Within AM05, Mg2ZnC3N6 [C2/m] is found to have a calculated Eg (direct) of 3.202 eV.
Within PBEsol, AlB2N3 [P3m1] is found to have a min. optical phonon freq. at Γ (imag. as negative) of 233.7 cm^-1, a mean phonon thermal conductivity κph at a temperature of 300 K of 117.8 W/m·K, a lattice thermal conductivity perpendicular to the c axis at 300 K of 134.1 W/m·K, a c-axis component of the lattice thermal conductivity tensor at 300 K of 85.25 W/m·K and a lattice thermal conductivity (κxx + κyy + κzz)/3 at 300 K with one isotope per element of 126.1 W/m·K.
GaAl2B2Sb5 [Imm2] was studied in r²SCAN, where its formation enthalpy equals 0.12 eV per atom.
AlPt2Zn2Ga2 [R-3m] (fixed MgPt2Zn2Ga2 cell) was studied in SCAN, where its DOS within ~0.2 eV of EF equals 0.309 states/eV per atom.
BaCu2GeS3Se [P1] ((100) biaxial strain, ε = +1%) was studied in PET-OMat-S (machine-learned potential) (remark: doubtful: this method may have relaxed the cell to another structure than the given one), where its volume equals 24.7 Å³ per atom.
Within GAM, HgZnSe2 [I-42d] (at a pressure of 4.5 GPa) (remark: without LO-TO splitting) is found to have a highest-frequency Γ mode without LO–TO splitting of 215 cm^-1.
Within MS1, TiNi2 [Fd-3m] is found to have a DOS within ~0.2 eV of EF of 1.064 states/eV per atom.
Within HISS, Cs5AuCl4 [I4/mmm] (fixed Cs5AuBr4 cell) is found to have a calculated band gap Eg of 3.29 eV.
Within PBEsol, Zr6PtSb2 [P-62m] (+3.6% (11-20) biaxial strain, out-of-plane dimension fixed) is found to have a DOS within ~0.2 eV of EF of 0.766 states/eV per atom, a strain energy per atom of 45.19 meV per atom and a mean biaxial stress (tension positive) of 8.696 GPa.
ScInW2O8 [P-3m1] (at a pressure of 8 GPa) was studied in PBEsol, where its static dielectric constant κ equals 11.2.
Na3EuBi2S6 [C2/m] was studied in PET-OMat-S (machine-learned potential), where its polycrystalline transverse sound velocity equals 2.211 km s⁻¹ and its Debye temperature ΘD from the average sound velocity equals 252.0 K.
TaWAl2 [Pm] was studied in LDA, where its DOS within ~0.2 eV of EF equals 0.390 states/eV per atom, its average vF equals 5.379 10⁵ m/s, its unscreened plasma energy averaged over polarisation directions equals 4.736 eV and its directionally averaged resistivity–mean free path product equals 13.46 10⁻¹⁶ Ω m².
TaNi2Si2 [I4/mmm] was studied in HSE12s, where its calculated band gap Eg equals 0.00 eV.
Within PET-OMat-S (machine-learned potential), Mg2Rh2P [P4/mbm] (remark: doubtful: the cell is unstable against strain in DFT) is found to have an elastic modulus C11 of 134.2 GPa, an elastic modulus C12 of 187.2 GPa, an elastic modulus C13 of 62.06 GPa, an elastic modulus C33 of 146.1 GPa and an elastic modulus C44 of 28.91 GPa.
Within rVV10, Hf3Se4Te2 [C2/m] (-1.5% biaxial strain in the (100) plane) is found to have a DOS within ~0.2 eV of EF of 0.148 states/eV per atom, a strain energy per atom of 2.913 meV per atom and a mean biaxial stress (tension positive) of -1.049 GPa.
Within HSE06, Nb2Ta4Mo3 [P-3m1] is found to have a DOS within ~0.2 eV of EF of 0.754 states/eV per atom.
Within r²SCAN, PdAuAgGa [I-4m2] (remark: without LO-TO splitting) is found to have a highest-frequency Γ mode without LO–TO splitting of 179 cm^-1.
Th4N4Br3Cl [I4mm] was studied in PBEsol, where its volume equals 20.1 Å³ per atom.
Cd3AlB8 [P6/mmm] was studied in HSE06, where its DOS within ~0.4 eV of EF equals 0.154 states/eV per atom.
LiNbO3-type ZnTiO3 (ε_[1-100] = -0.8%, uniaxial) was studied in HSE06, where its calculated band gap Eg equals 4.54 eV. Experiment gives unstrained ZnTiO3 (R-3) a band gap of 3.1 eV.
RuGe [P6/mmm] (fixed FeGe cell) was studied in r²SCAN, where its magnetic moment per atom equals 0.45 Bohr magnetons per atom.
Zr2Ta3Al [Cmmm] was studied in r²SCAN, where its calculated band gap Eg equals 0.00 eV.
Within HSE06, NbNi [Pmma] is found to have a calculated band gap Eg of 0.00 eV.
half-Heusler MgCuSb [F-43m] was studied in LDA, where its volume equals 18.8 Å³ per atom. Experiment gives it a volume of 19.55 Å³/atom (diffraction).